DFT results

Calculations on full-Heusler FeNi₂Si with DFT (PBE) yield a N(E) within ~0.2 eV of EF of 0.772 states/eV per atom, a mean Fermi speed of 3.607 10⁵ m/s, a spin polarization around the Fermi energy of -42.81 % and a largest local magnetic moment (spin contribution) of 2.629 μ_B.
Calculations on alpha-gallium orthoarsenate (+3% equibiaxial strain in (11-20)) with DFT (PBEsol) yield an electron band mass of 0.45 m_e.
Calculations on ZnSiP2 [I-42d] (on the lattice of ZnGeP2) with HSEsol yield a calculated lowest direct bandgap of 2.184 eV. Experimentally, unstrained ZnSiP2 (I-42d) has a smallest direct gap of 3.03 eV (80 K, thermoreflection).
Calculations on Sr₂RuNbO₆ [C2/m] with MACE-MPA-0 (machine-learned potential) yield a volume of 13.1 Å³ per atom.
With HSE06 hybrid DFT, we obtain for 3R-molybdenum diselenide a calculated bandgap of 1.33 eV. When MoSe2 (3-layer polytype, R3m) is measured, the optical gap is 1.4 eV (nanostructure, 2 layers, 4 K, photoluminescence).
Calculations on WCr3N4 [P-6m2] with DFT (PBE) (remark: doubtful) yield a volume of 8.8 Å³ per atom.
With r2SCAN meta-GGA, we obtain for a freestanding sheet of Zr₂Te₃Se (remark: doubtful: it includes the strain energy of another functional's geometry) an enthalpy of formation of -1.17 eV per atom.
Calculations on Ge₂SnSiO₈ [Pm] (-0.5% equibiaxial strain in (001)) with PET-OMat-S+D3(BJ) (machine-learned potential) yield a strain-induced change in total energy of 0.522 meV per atom and a half-trace of the in-plane stress tensor (compression negative) of -1.747 GPa.
Calculations on CdHgZnSe₃ [P3m1] (using the CdHgZnS₃ cell parameters) with r2SCAN meta-GGA yield a mean nearest-neighbor separation of 2.450 angstrom and an average Se-site bond length (4 nearest neighbors) of 2.490 angstrom.
Calculations on LiFe₂Ga₃O₈ [Pmna] with r2SCAN meta-GGA yield a magnetic moment per atom of 0.00 μB/atom. As measured, Li0.5FeGa1.5O4 (alloy) has a saturation moment per atom of 0.2 μB (78 K, quenched from 900 °C).
With r2SCAN meta-GGA, we obtain for WVO4 [Pc] (remark: doubtful: the average over energy may be far from the value at the Fermi level itself, and can even change the other way) a N(E) within ~0.4 eV of EF of 0.384 states/eV per atom.
With DFT (PBE), we obtain for AgInSb₂ [C2/m] a theoretical density of 7.524 g/cm^3, a mean nearest-neighbor separation of 3.032 angstrom, a unit-cell parameter a of 12.53 angstrom, a unit-cell edge length b of 3.255 angstrom, a lattice parameter c of 5.642 angstrom and a conventional unit-cell parameter β of 116.6 °.
With PBE+D3(BJ), we obtain for Sn3GeSi2N8 [Pm] (-1.6% biaxial strain in the (010) plane) (remark: doubtful) a hole conductivity effective mass (directional harmonic mean) of 2.139 m_e.
Calculations on Co₂Pd₂Fe [R3m] with EAM (force field) yield a volume of 12.9 Å³ per atom.
With MACE-MPA-0 (machine-learned potential), we obtain for Ba₂Sn₃ [Immm] a volume of 36.1 Å³ per atom.
With DFT (PBEsol), we obtain for BaPb₂Sn₃O₉ [P4/mmm] (+3% equibiaxial strain in (001)) (remark: doubtful: the gap is so narrow that the bands may be crossed or inverted) a calculated bandgap of 0.12 eV.
Calculations on sodium ferrite [R-3m] (uniaxial strain ∥ [0001]: -0.8%) with CHGNet 0.3.0 (machine-learned potential) yield a volume of 10.9 Å³ per atom. As measured, unstrained NaFeO2 (Pna21) has a volume of 13.60 Å³/atom (diffraction).
Calculations on Cd₃In₂Ge₃C₂ [P-6m2] (under 3 GPa) with r2SCAN meta-GGA yield a N(E) within ~0.2 eV of EF of 0.386 states/eV per atom.
Calculations on Ge2BiSbSe5 [R3m] with PET-MAD-S 1.6 (machine-learned potential) (remark: doubtful: it includes the strain energy of another functional's geometry) yield an enthalpy of formation of -0.23 eV per atom.
With PET-OMAD-S (machine-learned potential), we obtain for hafnium monocarbide [Fm-3m] (using the TaC cell parameters) (remark: without LO-TO splitting) a maximum zone-center phonon frequency (no LO-TO splitting) of 522 cm^-1.
With PBE+U, we obtain for Ag₂Tl₃MnF₉ [Pmc2₁] a unit-cell parameter a of 7.768 angstrom, a unit-cell edge length b of 10.90 angstrom and a lattice parameter c of 6.407 angstrom.
With DFT (PBE), we obtain for GeSi₂C₃ [P6₃mc] (-2.4% equibiaxial strain in (11-20)) an electron band mass of 0.41 m_e.
With PET-OMat-S (machine-learned potential), we obtain for GeSi₃C₃Sn [Pm] (-1.6% equibiaxial strain in (010)) a volume of 13.9 Å³ per atom.
With PET-OMat-S (machine-learned potential), we obtain for Co2PtNiGe8 [C2/m] (+1.6% biaxial strain in the (001) plane) a strain-induced change in total energy of 2.840 meV per atom and a half-trace of the in-plane stress tensor (compression negative) of 1.888 GPa.